Calculated properties

## manganese tribromide (space group R3̄c, #167)
r2SCAN+rVV10 results
density: 4.79 g/cm³
energy above competing phases: 78 meV/atom
cohesive energy: 2.84 eV/atom
states at Fermi level: 0.29 per eV per atom

## LiMnAs (space group P4/nmm)
PBE results
largest atomic moment: 3.54 μB
magnetisation: 0.00 T
lead of parallel spins over the best other order: -468.1 meV per magnetic atom
experiment: ordered moment 3.72 μB (for Mn, at 1.6 K, by neutron diffraction, on a powder)

## Y₅Pd₂Bi (space group I4/mcm, #140)
r2SCAN+rVV10 results
volume: 25.9 Å³ per atom

## BaCuSc(CN₂)₃ (space group P6₃, #173)
r2SCANh results
magnetic moment: 0.00 μB per atom

## Cs₂PdSe₄ (space group Pmna, #53)
r2SCAN+rVV10 results
magnetic moment: 0.00 μB per atom

## Cs₃NaPb₈O₁₈ (space group C2/m, #12)
r2SCAN+rVV10 results
formation energy: -1.22 eV per atom

## NaMnF₄ (space group I4₁md, #109)
r2SCAN+U results
density: 3.26 g/cm³
energy above competing phases: 19 meV/atom

## RbCaBi (space group P4/nmm)
r2SCAN+rVV10 results
volume: 42.0 Å³ per atom

## antiperovskite Ca₃TlN
PBE results
formation energy: -0.63 eV per atom

## RbNaLu2Se4 (space group R-3m)
r2SCAN+rVV10 results
volume: 26.4 Å³ per atom

## aluminum monosulfide (space group R3m, #160)
r2SCAN+rVV10 results
formation energy: -1.01 eV per atom

## BaTiO₂F (space group P4/mmm, #123)
PBE results
formation energy: -3.05 eV per atom

## beta-Li3PO4 (space group Pmn21)
G0W0 with the Bethe-Salpeter equation (from r2SCAN) results
remark: estimated for the indirect exciton, with the direct one at 8.73 eV
computed optical gap by G0W0 and the Bethe-Salpeter equation: 8.61 eV
experiment: Li3PO4 (γ, Pnma): band gap 8.0 eV (single crystal)

## magnesium aluminate (space group P2/c, #13)
r2SCAN results
volume: 9.5 Å³ per atom
experiment: MgAl2O4 (Fd-3m): volume 9.45 Å³/atom (diffraction)

## Fr₂KYCl₆ (space group I4/m, #87)
r2SCAN0 results
computed least direct gap: 7.52 eV
density: 3.71 g/cm³
energy above competing phases: -29 meV/atom

## MnO (space group I-4m2)
r2SCANh results
formation energy: -2.02 eV per atom
experiment: MnO (rock-salt, Fm-3m): formation enthalpy -384.8 kJ/mol (298 K)